Task: estimate the LDA result for polar orthorhombic (Pca2_1) ZrO₂, Ca on 3.12% of cation sites, compensating O vacancies on 1.56% of O sites, uncompensated O vacancies on 3.12% of O sites (0 GPa, Zr₃₁CaO₆₁ quasirandom supercell, single configuration) (remark: not checked against measurements).
Answer: unit-cell parameter a 5.212 Å, b-axis lattice constant 5.016 Å and c-axis lattice parameter 5.036 Å

Experiment gives WIr (Pmma) a = 4.452, b = 2.76, c = 4.811 Å (on the paper's own axes).
Q: What does PBEsol give for B19 WIr?
A: The a-axis lattice constant is 4.4409 Å, the cell length b is 2.7571 Å and the c-axis lattice parameter is 4.8073 Å.

Q: What does PBEsol give for bismuth-doped ZrO₂ in the polar Pca2_1 phase, Bi on 18.8% of cation sites with compensating V_O on 4.69% of O sites (0 GPa, Zr₂₆Bi₆O₆₁ quasirandom supercell, single configuration) (remark: not checked against measurements; a more distorted form of the stress-free polar phase is lower)?
A: The unit-cell parameter a is 5.351 Å, the b-axis lattice constant is 5.132 Å and the c-axis lattice parameter is 5.151 Å.

Q: What does LDA give for layered hexagonal phase of AlN with an indium cation fraction of 16.7%, constrained to stay flat (epitaxially strained to the (0001) plane of the wurtzite phase at -1% biaxial strain, single Al₄₀In₈N₄₈ SQS) (remark: not checked against measurements)?
A: The unit-cell parameter a is 3.122 Å and the c-axis lattice parameter is 4.696 Å.

Q: What does LDA give for rock-salt GaN co-doped with 8.33 at.% Mg and 8.33 at.% Si (cation basis) (0 GPa, Ga₄₀Mg₄Si₄N₄₈ quasirandom supercell, single configuration) (remark: not checked against measurements)?
A: The unit-cell parameter a is 4.167 Å.

Task: estimate the r2SCAN+rVV10 result for columnar-ordered B-substituted wurtzite AlN (B on 8.33% of cation sites, filled columns parallel to the c axis) (unstrained Al₄₄B₄N₄₈ supercell) (remark: not checked against measurements).
Answer: unit-cell parameter a 3.063 Å and c-axis lattice parameter 4.898 Å

Task: estimate the r2SCAN result for layered hexagonal (held flat) Ga0.75Sc0.25N with Al on 33.3% of the cation sites (stress-free, one quasi-random Ga20Al16Sc12N48 cell).
Answer: unit-cell parameter a 3.410 Å and c-axis lattice parameter 4.433 Å

Q: What does PBEsol give for ZB Al₀.₇₅Sc₀.₂₅N containing 12.5% indium (cation basis) (0 GPa, Al₃₀Sc₁₂In₆N₄₈ quasirandom supercell, single configuration) (remark: not checked against measurements)?
A: The unit-cell parameter a is 4.565 Å.

Task: estimate the r2SCAN result for Ca/Ti co-doped zinc-blende AlN (12.5% Ca and 12.5% Ti, as fractions of cation sites) (0 GPa, Al₃₆Ca₆Ti₆N₄₈ quasirandom supercell, single configuration) (remark: not checked against measurements).
Answer: unit-cell parameter a 4.504 Å

Q: What does LDA give for polar orthorhombic (Pca21) Hf0.5Zr0.5O2 with Sc on 6.25% of the cation sites and compensating vacancies on 1.56% of the O sites ((001) film at +3% biaxial strain, one quasi-random Hf15Zr15Sc2O63 cell) (remark: not checked against measurements)?
A: The unit-cell parameter a is 5.343 Å, the b-axis lattice constant is 5.146 Å and the c-axis lattice parameter is 4.931 Å.

Task: estimate the r2SCAN+rVV10 result for oxygen-deficient Pb-doped rutile TiO₂ (1 Ti-site Pb and 1 O vacancy in 12 f.u.) (lowest-energy config. found, stress = 0, SG Pm, ideal rutile axes a ≤ b) (remark: not checked against measurements; the rutile cell is partly reconstructed; the rutile cell can't hold a distortion that may lower it).
Answer: cell parameter a 4.644 Å, b-axis length 4.644 Å, c-axis lattice constant 2.960 Å, V_cell/Z 31.89 Å³ and largest absolute difference between a cell angle and 90° 1.7 deg

Q: What does LDA give for (Be, Ti)-codoped w-GaN with Be on 16.7% and Ti on 16.7% of cation sites (0 GPa, Ga₃₂Be₈Ti₈N₄₈ quasirandom supercell, single configuration) (remark: not checked against measurements)?
A: The unit-cell parameter a is 3.119 Å and the c-axis lattice parameter is 5.014 Å.

Q: What does r2SCAN+rVV10 give for layered hexagonal (held flat) AlN with Ca on 8.33% of the cation sites and Si on 8.33% of the cation sites (clamped to the wurtzite phase's (0001) plane at -1% biaxial strain, one quasi-random Al40Ca4Si4N48 cell) (remark: not checked against measurements)?
A: The unit-cell parameter a is 3.109 Å and the c-axis lattice parameter is 4.554 Å.

Task: estimate the PBEsol result for rock-salt GaN co-doped with 8.33 at.% Zn and 8.33 at.% Si (cation basis) (0 GPa, Ga₄₀Zn₄Si₄N₄₈ quasirandom supercell, single configuration) (remark: not checked against measurements).
Answer: unit-cell parameter a 4.205 Å

Experiment gives NiH (Fm-3m) a = 3.725 Å (β, fcc).
Q: What does RPBE give for rock-salt nickel hydride?
A: The a-axis lattice constant is 3.754 Å.

Task: estimate the HSE06 result for wurtzite Al₀.₆₇Sc₀.₃₃N doped with 12.5% La on the cation sites (0 GPa, Al₂₆Sc₁₆La₆N₄₈ quasirandom supercell, single configuration) (remark: not checked against measurements).
Answer: unit-cell parameter a 3.375 Å and c-axis lattice parameter 5.137 Å

Experimentally, LaS (Fm-3m) has a = 5.854 Å.
Q: What does PBEsol give for rock-salt LaS in Fm-3m (remark: without dispersion, so weakly bound layers or chains may lie too far apart)?
A: The a-axis lattice constant is 5.807 Å.

Task: estimate the PBEsol result for wurtzite AlN doped with 8.33% La on the cation sites ((0001) film, equibiaxial strain +3%, one SQS realization, cell contents Al₄₄La₄N₄₈) (remark: not checked against measurements).
Answer: unit-cell parameter a 3.282 Å and c-axis lattice parameter 4.964 Å

Task: estimate the r2SCAN+rVV10 result for Zn/Ti co-doped zinc-blende GaN (16.7% Zn and 16.7% Ti, as fractions of cation sites) (0 GPa, Ga₃₂Zn₈Ti₈N₄₈ quasirandom supercell, single configuration) (remark: not checked against measurements).
Answer: unit-cell parameter a 4.520 Å

Task: estimate the r2SCAN+rVV10 result for wurtzite Al0.83Sc0.17N with La on 8.33% of the cation sites (stress-free, one quasi-random Al36Sc8La4N48 cell) (remark: not checked against measurements).
Answer: unit-cell parameter a 3.256 Å and c-axis lattice parameter 5.090 Å

Task: estimate the r2SCAN result for layered hexagonal phase of AlN with a gadolinium cation fraction of 41.7%, constrained to stay flat (0 GPa, Al₂₈Gd₂₀N₄₈ quasirandom supercell, single configuration) (remark: not checked against measurements).
Answer: unit-cell parameter a 3.609 Å and c-axis lattice parameter 4.767 Å

Task: estimate the r2SCAN result for (Sr, Ge)-codoped w-AlN with Sr on 4.17% and Ge on 4.17% of cation sites (0 GPa, Al₄₄Sr₂Ge₂N₄₈ quasirandom supercell, single configuration) (remark: not checked against measurements).
Answer: unit-cell parameter a 3.142 Å and c-axis lattice parameter 5.036 Å

Task: estimate the LDA result for magnesium-doped Hf₀.₅Zr₀.₅O₂ in the polar Pca2_1 phase, Mg on 3.12% of cation sites with compensating V_O on 1.56% of O sites ((001) film, equibiaxial strain -2%, one SQS realization, cell contents Zr₁₆Hf₁₅MgO₆₃) (remark: not checked against measurements).
Answer: unit-cell parameter a 5.084 Å, b-axis lattice constant 4.896 Å and c-axis lattice parameter 5.098 Å

Q: What does PBEsol give for layered hexagonal phase of GaN with a lutetium cation fraction of 50%, constrained to stay flat (0 GPa, Ga₂₄Lu₂₄N₄₈ quasirandom supercell, single configuration) (remark: not checked against measurements)?
A: The unit-cell parameter a is 3.614 Å and the c-axis lattice parameter is 4.673 Å.